First-principles data

At the HSE06 hybrid DFT level, Sr2Ag4TeS3 (Amm2) (remark: doubtful: the cell and its end members may not have kept one structure) shows a mixing energy relative to SrAg2Te2 and SrAg2S2 in the I4/mmm structure of 24.57 meV/atom. At the DFT (PBEsol) level, the (010) Hf3ZrC2N2 surface (C2/m) (8.1 Å film) shows a surface energy per unit area of 3.38 J/m^2. According to DFT (PBEsol), neutral antisite In on the Ni sublattice (In_Ni) (site 4 of 4) in Ni9In2Sb (P4/mmm) (48-atom cell) has a density of electronic states g(E) within roughly 0.4 eV on either side of the Fermi level of 0.918 states/eV per atom, a total spin moment m_s of the cell of 0.000 μB and a maximum site-projected spin moment of 0.000 μB. At the MS-PBEl level, AlNbO4 (F-43m) shows a calculated largest eigenvalue gap in the neighborhood of the Fermi level of 5.274 eV and a calculated E_LUMO − E_HOMO of 5.274 eV. At the r²SCAN+rVV10 level, a Si dopant on an Al site (Si_Al) (site 1 of 2) in InAl2BP4 (R3m) (1 in 8) shows a ΔE_sub of 1.66 eV. According to DFT (PBEsol), V4CrW (P2/m) has a crystal density of 9.309 g/cm3, an average nearest-neighbor distance of 2.540 angstrom, an average distance between Cr and its 14 nearest neighbours of 2.743 angstrom and an average distance between W and its 14 nearest neighbours of 2.746 angstrom. According to PET-OMat-S (machine-learned potential), Co2PtNi2 (C2/m) (remark: without LO-TO splitting) has a highest-frequency Γ mode without LO–TO splitting of 241 cm⁻¹. According to r²SCAN+D3(BJ)-ATM, a sheet of WMoS3Se (Pmc21) (2 layers) has an energy of cleavage of 0.34 J/m^2. According to DFT (PBEsol), the (10-10) Al3As2Sb surface (P63mc) (10.7 Å film) has an EA of 4.01 eV. At the DFT (PBEsol) level, Sc3CoIn2 (P4/mmm) shows a magnetic moment per atom of 0.03 Bohr magnetons per atom. According to HSE03, the (010) HfZr4CN4 surface (Imm2) (9.1 Å film) has an E_vac − E_F of 2.15 eV. At the DFT-LDA level, the (100) Ta2InSe2S2 surface (Imm2) (8.5 Å film) (remark: doubtful: it includes the strain energy of another functional's geometry) shows a surface energy per unit area of 1.20 J/m^2. At the DFT-LDA level, a Se dopant on a Zn site (Se_Zn) (site 2 of 5) in ZnS (Cm) (1 in 15) (remark: doubtful: it includes the strain energy of another functional's geometry) shows a ΔE_sub of 3.60 eV. At the TM level, In3Te4 (R-3m) shows a density of electronic states g(E) within roughly 0.4 eV on either side of the Fermi level of 0.242 states/eV per atom. According to HSEsol, the (010) surface of Pd2B (Pnnm) (10.2 Å film) has an E_vac − E_F of 4.61 eV. At the DFT (PBEsol) level, the (101) Ga6Sn surface (P4/nbm) (7.1 Å film) shows an average nearest-neighbor distance of 2.667 angstrom, a vertical distance between the film's topmost and bottommost nuclei of 5.825 angstrom and a shortest nearest-neighbor distance of 2.604 angstrom. According to DFT (PBEsol), Ni4Zn (I4/m) has a cell length a of 5.538 angstrom, a cell length c of 3.510 angstrom, a crystal density of 9.261 g/cm3, an average nearest-neighbor distance of 2.449 angstrom and a shortest nearest-neighbor distance of 2.443 angstrom. At the WC level, the (100) LaYBC2 surface (I4mm) (7.5 Å film) (remark: doubtful: the cells may differ in a second way, such as a distortion that only some of them made, so their differences needn't come from the stated change) shows an E_vac − E_F of 2.74 eV. At the HSE12+SOC level, the (110) surface of Ti2NbCN2 (I4mm) (10.7 Å film) shows a density of electronic states g(E) within roughly 0.2 eV on either side of the Fermi level of 0.257 states/eV per atom. At the MS-PBEl level, the (100) Ba2CaB2S6 surface (C2/m) (14.9 Å film) (remark: doubtful: it includes the strain energy of another functional's geometry) shows a surface energy per unit area of 0.39 J/m^2. At the HSE06 hybrid DFT level, a Sn dopant on an Al site (Sn_Al) (site 4 of 5) in InAl5P3As3 (P3m1) (6.67% Sn) shows a density of electronic states g(E) within roughly 0.4 eV on either side of the Fermi level of 0.164 states/eV per atom. As measured, undoped CdTe (zinc blende, F-43m) has a band gap of 1.5 eV. At the CAM-B3LYP level, a Pb dopant on a Cd site (Pb_Cd) in zincblende CdTe (F-43m) (1 in 16) shows a calculated largest eigenvalue gap in the neighborhood of the Fermi level of 3.710 eV and a calculated E_LUMO − E_HOMO of 3.710 eV. According to PET-OMat-S (machine-learned potential), MgZn4Se4Te (Imm2) has a formation energy from the elements of -0.76 eV/atom. At the r2SCAN meta-GGA level, AlGa3Ti2O10 (Cm) shows an electron band mass of 1.81 m₀. At the DFT (PBEsol) level, a Ni dopant on a Cu site (Ni_Cu) in NpCu2Ge2 (I4/mmm) (1 in 10) shows a ΔE_sub of -0.48 eV. According to SOGGA, the (100) YScNi2Zn surface (Imm2) (10.3 Å film) has a density of electronic states g(E) within roughly 0.2 eV on either side of the Fermi level of 0.701 states/eV per atom. According to r2SCAN meta-GGA, AlSiO3 (P-31m) has a formation energy from the elements of -2.94 eV/atom. At the r2SCAN meta-GGA level, TaNbAsP (P1) shows a cell length a of 3.387 angstrom, a b-axis lattice constant of 3.395 angstrom and a cell length c of 17.54 angstrom. Experiment gives ZnTe (F-43m) a volume of 28.22 Å³/atom (diffraction). At the HSE06 hybrid DFT level, ZnTe (Pmmn) shows an average volume per atom of 31.5 Å^3/atom. According to r2SCAN meta-GGA, the (001) Ti2ZnO surface (Cmcm) (4.1 Å film) has a density of electronic states g(E) within roughly 0.2 eV on either side of the Fermi level of 0.918 states/eV per atom. According to RS-DDH, a Ni dopant on a Pd site (Ni_Pd) in Rb2PdCl4F2 (C2/m) (1 in 4) has a calculated largest eigenvalue gap in the neighborhood of the Fermi level of 3.273 eV and a calculated E_LUMO − E_HOMO of 3.273 eV. At the r²SCAN-L level, SrGa2Se2Te2 (Cccm) shows a calculated largest eigenvalue gap in the neighborhood of the Fermi level of 1.184 eV and a calculated E_LUMO − E_HOMO of 1.184 eV.